* GaPtHf (space group P6₃/mmc, No. 194), no spin: r2SCAN volume 16.8 Å^3/atom
* Cs₂SbCl₆ (space group P3̄m1, No. 164): r2SCAN volume 31.9 Å^3/atom
* Tl2Mo6Te3S3 (space group P-6): r2SCAN volume 24.5 Å^3/atom
* Hf₃Sr₄O₁₀ (space group I4/mmm, No. 139): PBE volume 14.8 Å^3/atom
* TcVSr₂O₆ (space group I4/m, No. 87): r²SCAN+U volume 11.9 Å^3/atom
* AgMgSb (space group F4̄3m, No. 216): PBE volume 23.7 Å^3/atom; vs lab value: AgMgSb (I-4c2): volume 22.27 Å³/atom (diffraction)
* Mn3Rh5Sb2 (space group R-3m): r2SCAN volume 15.2 Å^3/atom
* TaCo3 (space group P63/mmc): r2SCAN volume 11.8 Å^3/atom; vs lab value: TaCo3 (Pm-3m): volume 12.36 Å³/atom (diffraction)